DFT results

According to GGA-PBE, a Se substitutional on Br (Se<sub>Br</sub>) in ordered KBr<sub>0.5</sub>I<sub>0.5</sub> (space group P4/mmm) (1 in 8) has an a-axis lattice constant of 4.211 Å, a unit-cell parameter c of 8.276 Å, a doped-site bond distance d<sub>avg</sub>, averaged over the 8 nearest neighbours of 3.576 Å and a ΔV/V (per-atom volumes) of -0.092 %.

At the GGA-PBE level, an Ir substitutional on Ru (Ir<sub>Ru</sub>) in intermetallic RuNiAl<sub>2</sub> (space group P4/mmm) (1 in 8) shows an a-axis lattice constant of 3.003 Å, a unit-cell parameter c of 5.722 Å, a doped-site bond distance d<sub>avg</sub>, averaged over the 14 nearest neighbours of 2.738 Å and a ΔV/V (per-atom volumes) of 0.011 %.

According to GGA-PBEsol, an O substitutional on F (O<sub>F</sub>) in ScHF<sub>2</sub> (space group P4/mmm) (25% O) has an a-axis lattice constant of 3.965 Å, a doped-site bond distance d<sub>avg</sub>, averaged over the 2 nearest neighbours of 1.505 Å and a ΔV/V (per-atom volumes) of -4.563 %.

At the GGA-PBEsol level, an In substitutional on Ge (In<sub>Ge</sub>) in rutile germanium dioxide (space group P4<sub>2</sub>/mnm) (12.5% In) shows an a-axis lattice constant of 4.501 Å, a unit-cell parameter c of 2.932 Å, a doped-site bond distance d<sub>avg</sub>, averaged over the 6 nearest neighbours of 2.077 Å and a ΔV/V (per-atom volumes) of 5.069 %.

According to r²SCAN, Sc<sub>3</sub>BSn (space group R-3m) has an a-axis lattice constant of 6.580 Å, a unit-cell parameter c of 8.062 Å, a mass density of 4.357 g/cm³, an average nearest-neighbor distance of 2.519 Å and an average distance between Sn and its 12 nearest neighbours of 3.290 Å.

Experiment gives LuCu5 (F-43m) a = 6.97 Å (powder). At the GGA-PBE level, intermetallic LuCu<sub>5</sub> (space group F-43m) shows an a-axis lattice constant of 6.996 Å.

According to rev-vdW-DF2, iodine trifluoride (IF<sub>3</sub>) (space group Cmc2<sub>1</sub>) has an a-axis lattice constant of 5.231 Å, a b-axis lattice constant of 7.744 Å, a unit-cell parameter c of 6.830 Å, a mass density of 4.415 g/cm³, an average nearest-neighbor distance of 2.013 Å and an average distance between I and its 2 nearest neighbours of 1.944 Å.

According to GGA-PBEsol, an O substitutional on N (O<sub>N</sub>) (site 1 of 2) in β-tin nitride (1 in 16) has an a-axis lattice constant of 8.839 Å, a unit-cell parameter c of 3.458 Å, a doped-site bond distance d<sub>avg</sub>, averaged over the 3 nearest neighbours of 2.089 Å and a ΔV/V (per-atom volumes) of 0.878 %.

According to DFT-LDA, a Zn substitutional on Ga (Zn<sub>Ga</sub>) in GaIn<sub>2</sub>P<sub>2</sub>As (space group P3m1) (1 in 4) has an a-axis lattice constant of 4.054 Å, a unit-cell parameter c of 9.988 Å, a doped-site bond distance d<sub>avg</sub>, averaged over the 4 nearest neighbours of 2.407 Å and a ΔV/V (per-atom volumes) of -0.427 %.

According to GGA-PBEsol, a Nb substitutional on Ti (Nb<sub>Ti</sub>) in ordered Hf<sub>0.5</sub>Ti<sub>0.5</sub>O<sub>2</sub> (space group P2<sub>1</sub>) (12.5% Nb) has an a-axis lattice constant of 4.853 Å, a b-axis lattice constant of 4.938 Å, a unit-cell parameter c of 5.106 Å, a doped-site bond distance d<sub>avg</sub>, averaged over the 7 nearest neighbours of 2.052 Å and a ΔV/V (per-atom volumes) of 0.830 %.

According to GGA-PBE, Pd substituting for Co (next to 5 Co, 2 Ge, 3 Ni and 3 Si) in Co3NiSiGe (space group Pm) (16.7% Pd) has an a-axis lattice constant of 5.167 Å, a b-axis lattice constant of 3.788 Å, a unit-cell parameter c of 7.199 Å, a doped-site bond distance d<sub>avg</sub>, averaged over the 13 nearest neighbours of 2.650 Å and a ΔV/V (per-atom volumes) of 4.583 %.

According to PBE+D3(BJ), ordered InSbSe<sub>1.5</sub>Te<sub>1.5</sub> (space group Cm) has an a-axis lattice constant of 19.00 Å, a b-axis lattice constant of 4.176 Å, a unit-cell parameter c of 7.199 Å, a mass density of 6.397 g/cm³, an average nearest-neighbor distance of 2.829 Å and a lattice angle β of the conventional cell of 96.69 °.